DFT results

Sc3CoAg2 (Cmmm), -1.2% biaxial strain in the (001) plane
functional: DFT-PBEsol
mean atomic volume: 17.6 Å³ per atom

Yb2PdAuSb2 (P-4m2)
functional: DFT (r2SCAN)
K_0: 78 GPa

hexagonal LaGa2 (P6/mmm), (11-20) plane strained biaxially by -3.6%
functional: DFT-PBEsol
relative change in the (11-20) interplanar spacing: 1.943 %

monoclinic SnGe3Se2Te2 (Pm), [010]–[001] shear strain: +6.75%
functional: rev-vdW-DF2
remark: doubtful: the gap is so narrow that the bands may be crossed or inverted
calculated energy gap: 0.10 eV

monoclinic GaBr2 (C2/m)
functional: DFT (LDA)
effective mass of electrons: 0.31 m_0

tetragonal Sc3VCo4 (P4/mmm)
functional: BEEF-vdW
remark: doubtful: it includes the strain energy of another functional's geometry
heat of formation: -0.26 eV per atom

trigonal RbAgSiCl6 (P312), external pressure of 4 GPa
functional: DFT (r2SCAN)
mean atomic volume: 24.7 Å³ per atom

tetragonal Cd2TeSO8 (P-4m2)
functional: hybrid DFT (HSE06)
calculated energy gap: 4.03 eV

27H-SiC (P3m1)
functional: hybrid DFT (HSE06)
calculated smallest direct gap: 4.077 eV
lab value: SiC (cubic, F-43m): smallest direct gap = 6.0 eV (300 K)

triclinic K2H4FeS2O10 (P-1)
functional: DFT (r2SCAN)
calculated energy gap: 1.26 eV

rhombohedral B5P2BiSb2 (R3m)
functional: DFT (r2SCAN)
remark: doubtful: the gap is so narrow that the bands may be crossed or inverted
calculated energy gap: 0.11 eV

cubic Mo3Hg (Pm-3n)
functional: PET-OMat-S (machine-learned potential)
heat of formation: 0.43 eV per atom

monoclinic Ge5Se7 (C2/m), +2% uniaxial deformation along [100]
functional: DFT (r2SCAN)
longest center-to-vertex distance in the Ge coordination polyhedron: 3.324 Å
average lateral strain: -0.537 %

rock-salt InSe (Fm-3m)
functional: DFT (LDA)
heat of formation: -0.47 eV per atom
lab value: InSe (R3m): formation enthalpy = -118 kJ/mol (at 298 K)

orthorhombic Ca2LaIr (Cmcm)
functional: SevenNet-0 (machine-learned potential)
lowest q = 0 optical phonon frequency ν_opt (minus sign if imaginary): 40.57 cm^-1

orthorhombic Ca2Ti2O5 (Pmmm)
functional: DFT (r2SCAN)
calculated energy gap: 0.00 eV